TiNi6Cu in P4/mmm, #123
functional: DFT-r2SCAN
computed VBM–CBM gap: 0.00 eV

Mg2Ir5GaB2 in P4/mbm, #127
functional: DFT-r2SCAN
computed VBM–CBM gap: 0.00 eV

MoSi in P2_13, #198
functional: DFT-r2SCAN
computed VBM–CBM gap: 0.00 eV

TlIn3Se4 in I422
functional: DFT-r2SCAN
computed VBM–CBM gap: 0.59 eV

chalcopyrite magnesium silicon arsenide
functional: DFT-r2SCAN
computed VBM–CBM gap: 1.53 eV
lab value: band gap 1.83 eV

Ba3Y4O9 in R32
functional: DFT-r2SCAN
computed VBM–CBM gap: 3.88 eV
lab value: Ba3Y4O9 (R3): band gap 5.59 eV (powder, diffuse reflectance)

Sn3Te4 in R-3m
functional: DFT-HSE06
computed VBM–CBM gap: 0.00 eV

ThGe2 in Cmcm
functional: DFT-r2SCAN
computed VBM–CBM gap: 0.00 eV

La2ZrO5 in Pnma, #62
functional: DFT-PBEsol
computed VBM–CBM gap: 4.04 eV

cubic zinc telluride
functional: DFT-HSE06
computed VBM–CBM gap: 2.32 eV
lab value: band gap 2.3 eV (300 K)

InGa2N3 in Cmc2_1, #36, start: HSE06
functional: GW (G0W0 from HSE06)
computed VBM–CBM gap: 2.66 eV

chalcopyrite CdSnP2 in I-42d
functional: DFT-HSE06
computed VBM–CBM gap: 1.20 eV
lab value: band gap 1.17 eV (chalcopyrite, direct, lowest interband transition A)

beta-quartz-type aluminum arsenate
functional: DD-RSH-CAM with spin-orbit coupling
computed VBM–CBM gap: 9.62 eV

Sc5ZrN4 in C2/m, #12
functional: DFT-r2SCAN
computed VBM–CBM gap: 0.00 eV

Ca2SF2 in P-3m1, #164
functional: an optimally tuned hybrid
computed VBM–CBM gap: 6.15 eV

ZnIn2SnO6 in R3
functional: DFT-r2SCAN
computed VBM–CBM gap: 1.89 eV

Ga2GeSe in I-42d, #122
functional: DD-RSH-CAM with spin-orbit coupling
computed VBM–CBM gap: 1.31 eV

tsumoite (bismuth monotelluride)
functional: r²SCAN+rVV10
computed VBM–CBM gap: 0.00 eV

ilmenite lithium niobate
functional: an optimally tuned hybrid with spin-orbit coupling
computed VBM–CBM gap: 6.14 eV
lab value: LiNbO3 (R3c): band gap 4.0 eV (approximate)

Zn3BeSe4 in P-43m
functional: DFT-HSE06
computed VBM–CBM gap: 2.99 eV

wurtzite cadmium telluride
functional: DFT-HSE06
computed VBM–CBM gap: 1.61 eV
lab value: CdTe (P63mc): band gap 1.47 eV (film, UV-Vis absorption)

Si2C2H3Cl5 in P-1, #2
functional: GW (G0W0 from r²SCAN)
computed VBM–CBM gap: 8.16 eV

Sc5GeTe5 in C2/m
functional: r²SCAN+rVV10
computed VBM–CBM gap: 0.00 eV

TiTe5 in Cmcm
functional: r²SCAN+rVV10
computed VBM–CBM gap: 0.00 eV

MnNi2 in I4_1/amd, #141
functional: DFT-r2SCAN
computed VBM–CBM gap: 0.00 eV

Cu3ScSe3 in R-3, #148
functional: DFT-r2SCAN
computed VBM–CBM gap: 1.02 eV

Cs2Mg3H8 in C2/m, #12
functional: DFT-HSE06
computed VBM–CBM gap: 3.75 eV

CaBiO2I in I4mm
functional: DD-r²SCANH with spin-orbit coupling
computed VBM–CBM gap: 3.13 eV

CaBe2As2 in P-3m1, #164, start: r²SCAN
functional: GW (G0W0 from r²SCAN)
computed VBM–CBM gap: 1.72 eV

Cd2Ge2As3N in C2, #5
functional: DFT-r2SCAN
computed VBM–CBM gap: 0.00 eV

niobium monoxide in Pm-3m, #221
functional: DFT-r2SCAN
computed VBM–CBM gap: 0.00 eV
lab value: band gap 0 eV (a metal, no gap)

CuBC4N4 in P-43m
functional: DD-r²SCANH with spin-orbit coupling
computed VBM–CBM gap: 6.31 eV